| compound | symmetry | system | method | bulk modulus K [GPa] | experimental value |
|---|---|---|---|---|---|
| Si7Ge | P-43m | on the lattice of SnSi7 | PBE | 64 | - |
| MgCd3S2Te2 | P3m1 | - | PET-OMAD-S (machine-learned potential) | 48 | - |
| GaIn2PSb2 | No. 156 | - | r²SCAN+D4 | 54 | - |
| CuAl3 | C2/m | - | LDA | 104 | - |
| Li3Ge | No. 225 | at the lattice parameters of Li3Pb | r²SCAN+D3(BJ) | 15 | - |
| Ce3SnO8 | C2/m | - | MACE-MPA-0+D3(BJ) (machine-learned potential) | 186 | - |
| InAuCs2I6 | No. 123 | - | PET-OMat-S (machine-learned potential) | 18 | - |
| W6Ti | No. 69 | - | EAM (force field) | 261 | - |
| Ge7C | No. 215 | - | PBE | 71 | - |
| gallium(II) selenide | No. 187 | - | PET-OMAD-S+D3(BJ) (machine-learned potential) | 39 | bulk modulus 35.5 GPa (synchrotron X-ray diffraction in a diamond anvil cell) |
| HfCu4S4 | No. 121 | - | PET-OMAD-S (machine-learned potential) | 85 | - |
| NaCl-type lanthanum arsenide | - | - | PET-MAD-S 1.6 (machine-learned potential) | 61 | bulk modulus 92 GPa |
| AlGa2As3 | No. 8 | - | GFN1-xTB (tight binding) | 59 | - |
| Ni7Pt2Fe2Mn | No. 47 | - | MACE-MPA-0 (machine-learned potential) | 208 | - |
| magnesium carbonate | No. 167 | at the lattice parameters of MgSiO3 | PBEsol | 162 | MgCO3 (magnesite, R-3c): bulk modulus 117 GPa (single crystal, high-pressure single-crystal XRD) |
| In3GaAl2N6 | P3m1 | - | MACE-MPA-0+D3(BJ) (machine-learned potential) | 142 | - |